Calculated properties

PET-OMat-S (machine-learned potential) predicts that HfPtNiZn in Imm2 has a volume per atom of 15.4 Å³/atom. PET-OMAD-S (machine-learned potential) gives Sr3SSe2 in Immm a volume per atom of 28.7 Å³/atom. rMS-RPBEl gives orthorhombic Lu₃MgO in Pmmm a volume per atom of 21.6 Å³/atom. MACE-MPA-0 (machine-learned potential) gives tetragonal Sn₂ZnCdAs₄ in I4̄ (at 6 GPa) a volume per atom of 25.5 Å³/atom. r2SCAN+rVV10 predicts that monoclinic HgSn₂Pb₂S₅ in Cm (+1.5% biaxial strain in the (010) plane) has a volume per atom of 25.7 Å³/atom. HSE06+D3 predicts that 3R-ZrCl2 in R3m has a volume per atom of 21.6 Å³/atom. As measured, ZrCl2 (R3m) has a volume of 21.33 Å³/atom (diffraction). SCAN+rVV10 gives NaTlTe2 in P-6m2 a volume per atom of 34.7 Å³/atom. HSEsol gives orthorhombic SnCSi₆ in Pmm2 a volume per atom of 18.1 Å³/atom. BEEF-vdW gives tetragonal ordered In₀.₇₅Ga₀.₂₅ in I4/mmm a volume per atom of 26.7 Å³/atom. r2SCAN predicts that orthorhombic barium pyroarsenate in Imma has a volume per atom of 13.1 Å³/atom. PBEsol predicts that beta-Sn in I41/amd has a volume per atom of 26.9 Å³/atom. Experiment gives it a volume of 27.05 Å³/atom (diffraction). vdW-DF3-opt2 gives orthorhombic RuNiSrSiGe in C222₁ a volume per atom of 17.7 Å³/atom. HSE06 gives monoclinic Sc₃Na₂RbTe₆ in Cm a volume per atom of 31.3 Å³/atom. HSE06 gives monoclinic Hf₂Mg₂AsP₃ in Pm a volume per atom of 19.1 Å³/atom. PBEsol gives Be3Hg2Se3Te2 in Cm a volume per atom of 23.0 Å³/atom. vdW-DF3-opt2 gives TiCrN in P4/nmm a volume per atom of 10.3 Å³/atom.